Calculated properties

Rb2Co2O5 [C2/m] / r2SCAN+U / largest atomic moment: 2.77 μB / magnetisation: 0.00 T / lead of parallel spins over the best other order: -467.3 meV per magnetic atom
Sc₃Ni₄Sb₄ [I-42m] / PBE / volume: 20 Å³ per atom
BaYbP₂O₆ [P312] / HSE06 / calculated least direct gap: 2.33 eV
Cs2CaSnPo4 [I-42m] / r2SCAN+rVV10 / shear modulus: 8.1 GPa / Young's modulus: 20.8 GPa
CaO₂ (calcium peroxide) [Cmce] / r²SCAN / net moment: 0.0 μB per atom
otavite (cadmium carbonate) / r2SCAN+rVV10 / volume: 11 Å³ per atom [experimental value: volume 11.39 Å³/atom (diffraction)]
FeScF6 [Fm-3m] / HSE06 / calculated band gap: 5.7 eV
LiYTe₂ [R-3m] / DD-r2SCANH with spin-orbit coupling / calculated band gap: 1.6 eV